Computed values

## Mg6ZnS7 (space group I-4m2)
DFT-LDA results
hole mass (harmonic mean over directions): 0.904 m_e

## Hg4S2SeTe (space group P3m1), -2% biaxial strain in the (11-20) plane
Stillinger-Weber (force field) results
volume: 27.2 Å³ per atom

## MgSn₅O₆ (space group P4mm), +1.2% (001) biaxial strain
HSE06@PBE results
theoretical band gap: 1.17 eV

## KCuH₃ (space group I4/mcm), +1.5% (001) biaxial strain
GGA-PBE results
energy relative to the unstrained cell: 0.526 meV/atom
mean in-plane stress, positive in tension: 0.670 GPa

## MgHfHg₆ (space group P6̄m2), ε = -2.25% along [0001], all other strain components zero
r²SCAN results
density of states within about 0.2 eV of the Fermi level: 0.430 states/eV per atom
energy relative to the unstrained cell: 3.947 meV/atom
uniaxial stress, positive in tension: -2.830 GPa

## HfZrGe₂O₈ (space group Pmmm)
GGA-PBE results
hole mass (harmonic mean over directions): 2.082 m_e

## SiO₂ (space group I4₁/amd)
MACE-MPA-0+D3(BJ) (machine-learned potential) results
volume: 8.8 Å³ per atom
measured: SiO2 (P3221): volume = 12.56 Å³/atom (diffraction)

## HgZn₅Te₆ (space group Pm)
PET-OMat-S (machine-learned potential) results
remark: without LO-TO splitting
highest zone-center phonon: 176 cm⁻¹

## Ga₃In₃As₂Sb₄ (space group Cm)
PBE+D3(BJ) results
formation energy: -0.10 eV per atom

## AlN, sheet, +1.6% uniaxial strain along a shortest lattice vector
GGA-PBE results
ionization energy: 5.31 eV

## YScGa₂N₄ (space group P2/m)
GGA-PBE results
volume: 11.5 Å³ per atom

## InGa2AlP4 (space group P-4m2)
PET-OMat-S (machine-learned potential) results
volume: 22.2 Å³ per atom

## BN (space group F-43m)
rev-vdW-DF2 results
formation energy: -1.37 eV per atom
measured: formation enthalpy = -266.8 kJ/mol (cubic (c-BN), 298 K, fluorine combustion calorimetry)

## Nb₄S₃Se₃Te₂ (space group P3m1)
rev-vdW-DF2 results
density of states within about 0.4 eV of the Fermi level: 0.792 states/eV per atom

## H12CuSnN2O6 (space group P-1)
PBEsol+D3 results
remark: doubtful
electron effective mass: 3.29 electron masses

## HfTaN₂ (space group C2/m)
PET-OMAD-S (machine-learned potential) results
volume: 11.2 Å³ per atom